{"formula": "MoRe", "sg": "R-3m", "xc": "GGA-PBE", "mean atomic volume [Å3/atom]": 15.5}
{"formula": "MgCd2Pr", "sg": "Fm-3m, #225", "xc": "GGA-PBE", "mean atomic volume [Å3/atom]": 25.2}
{"formula": "Y2BiO2", "sg": "I4/mmm", "xc": "r²SCAN", "mean atomic volume [Å3/atom]": 20.2}
{"formula": "defect chalcopyrite zinc aluminum selenide", "observed": "volume 23.58 Å³/atom (diffraction)", "xc": "PET-OMat-S+D3(BJ) (machine-learned potential)", "mean atomic volume [Å3/atom]": 23.6}
{"formula": "NbSiC2", "sg": "P63mc, #186", "xc": "MACE-MPA-0 (machine-learned potential)", "mean atomic volume [Å3/atom]": 12.8}
{"formula": "ordered ZnSe0.5S0.5", "sg": "P-4m2, #115", "xc": "revPBE", "mean atomic volume [Å3/atom]": 22.3}
{"formula": "cubic caesium lead bromide", "sg": "Pm-3m, #221", "observed": "volume 40.45 Å³/atom (diffraction)", "xc": "GGA-PBEsol", "mean atomic volume [Å3/atom]": 40.4}
{"formula": "ScIn2N3", "sg": "Cmc21, #36", "xc": "r²SCAN", "mean atomic volume [Å3/atom]": 15.2}
{"formula": "CdPt3", "sg": "Pm-3m, #221", "xc": "SevenNet-l3i5 (machine-learned potential)", "mean atomic volume [Å3/atom]": 16.6}
{"formula": "chalcopyrite magnesium silicon nitride", "sg": "I-42d, #122", "xc": "GGA-PBE", "mean atomic volume [Å3/atom]": 10.8}
{"formula": "ThRhAl", "sg": "P-62m, #189", "xc": "SevenNet-0 (machine-learned potential)", "mean atomic volume [Å3/atom]": 20.8}
{"formula": "CoAu", "sg": "P4/mmm, #123", "xc": "GGA-PBE", "mean atomic volume [Å3/atom]": 14.6}